First-principles data

| Compound | Symmetry | System | Method | Remark | Result | experiment |
|---|---|---|---|---|---|---|
| Ge₂SbGaTe₅ | #156 | -1.5% (0001) biaxial strain | LDA+SOC | - | density of states within about 0.2 eV of the Fermi level 0.360 states/eV per atom | - |
| LaYAl₂O₆ | #155 | (0001) in-plane biaxial strain of +1.6%, no out-of-plane cell relaxation | GGA-PBE | - | calculated band gap 4.53 eV | - |
| TaGeSi | #153 | - | AM05 | - | density of states within about 0.2 eV of the Fermi level 0.352 states/eV per atom | - |
| Al₅As₄Sb | #119 | -0.5% (001) biaxial strain | GFN1-xTB (tight binding) | - | volume 22.3 Å³/atom | - |
| Li₂FeTe₂ | #115 | (001) in-plane biaxial strain of +1%, no out-of-plane cell relaxation | SevenNet-l3i5 (machine-learned potential) | not the ground state | energy relative to the unstrained cell 0.927 meV/atom; mean in-plane stress, positive in tension 0.572 GPa | - |
| Ni₂NCl | #156 | - | PET-OMat-S (machine-learned potential) | - | volume 13.4 Å³/atom | - |
| HfVO₄ | #7 | - | r²SCAN | - | largest spin moment on one atom 1.012 μB | - |
| SrPbAsI | Pmm2 | - | PET-OMAD-S+D3(BJ) (machine-learned potential) | - | lowest optical phonon at the zone centre (negative if imaginary) -46.07 cm⁻¹ | - |
| cubic ZrP | - | - | SevenNet-0 (machine-learned potential) | - | volume 18.6 Å³/atom | volume = 18.30 Å³/atom (diffraction) |
| Cu2MnSiO4 | Pc | - | PBE+U | - | volume 12.8 Å³/atom | - |
| BaCl₂ | #62 | -1.2% (001) biaxial strain | GGA-PBEsol | without LO-TO splitting | top optical phonon 207 cm-1 | - |
| CdI2-type SnSe₂ | - | - | optB88-vdW | - | volume 27.4 Å³/atom | volume = 25.73 Å³/atom (diffraction) |
| AuAlS₂ | #12 | - | GGA-PBE | - | calculated band gap 0.00 eV | - |
| FeHg3Al9Si5 | P-62m | - | GGA-PBE | - | largest spin moment on one atom 0.000 μB | - |
| SrAgBi | #194 | - | GGA-PBE | - | energy of formation -0.62 eV/atom | - |
| TiNbGe4 | F222 | at 10 GPa | DFT-LDA | - | density of states within about 0.2 eV of the Fermi level 0.304 states/eV per atom | - |
| SnGe₃ | #156 | - | DFT-LDA | - | density of states within about 0.2 eV of the Fermi level 0.181 states/eV per atom | - |
| As2SeTe2 | - | sheet, on the lattice of Sb2SeTe2 | GGA-PBEsol | - | lowest optical phonon at the zone centre (negative if imaginary) 21.61 cm⁻¹ | - |
| GaAl₂N₃ | #8 | -2.4% [100] uniaxial strain | GGA-PBE | - | mean electron mass 0.27 m_e | - |
| ScIn₂AlO₆ | #146 | +1% [0001] uniaxial strain | GGA-PBEsol | - | lattice constant a 5.253 Å; lattice constant c 14.10 Å; density 5.878 g/cm³; mean distance to the nearest neighbour 1.986 Å; shortest distance from Sc to its first shell of neighbours 2.039 Å; longest distance from Sc to its first shell of neighbours 2.198 Å | - |
| InAl₂Sb₃ | #156 | - | GGA-PBE | - | energy of formation -0.16 eV/atom | - |
| MgTl₂As₂ | #166 | - | PET-MAD-S 1.6 (machine-learned potential) | - | elastic constant C44 15.88 GPa | - |
| Sn₅SSe₂Te₂ | #44 | +1% (100) biaxial strain | GGA-PBE | - | energy relative to the unstrained cell 1.199 meV/atom; mean in-plane stress, positive in tension 0.623 GPa | - |
| Fe₂Pt₂Co₃ | #139 | (100) in-plane biaxial strain of +3%, no out-of-plane cell relaxation | MACE-MPA-0 (machine-learned potential) | - | energy relative to the unstrained cell 31.19 meV/atom; mean in-plane stress, positive in tension 12.13 GPa | - |
| InGaTe₂ | #123 | - | PBEsol+D3(BJ) | - | bulk modulus 60 GPa | - |
| GaB₅N₄Sb₂ | #38 | - | PBE+D3(BJ) | - | density 4.635 g/cm³; mean distance to the nearest neighbour 1.616 Å; lattice constant a 5.908 Å; lattice constant b 2.708 Å; lattice constant c 18.96 Å; mean distance from the Sb site to its 3 nearest neighbours 2.514 Å | - |
| Te | Pm-3m | - | DFT-LDA | - | density of states within about 0.2 eV of the Fermi level 0.585 states/eV per atom; mean Fermi velocity 15.50 10⁵ m/s | - |
| Ta₃NbN₄O₄ | #8 | -1% (100) biaxial strain | HSE06@PBE | - | calculated band gap 3.52 eV | - |
| MoSeTe | #187 | - | PBE+D3(BJ) | - | lattice constant a 3.378 Å; lattice constant c 13.18 Å; density 7.717 g/cm³; mean distance to the nearest neighbour 2.621 Å | - |
| Pb2ZrTiO6 | Pmm2 | - | rVV10 | doubtful: it includes the strain energy of another functional's geometry | energy of formation -2.61 eV/atom | - |
| 6H-SiC | #186 | +3% (0001) biaxial strain | GFN1-xTB (tight binding) | - | volume 11.9 Å³/atom | unstrained SiC (6-layer polytype, P63mc): volume = 10.36 Å³/atom (diffraction) |
| La2FeTiO6 | P4/mmm | - | AM05 | - | net moment 0.33 μB/atom | - |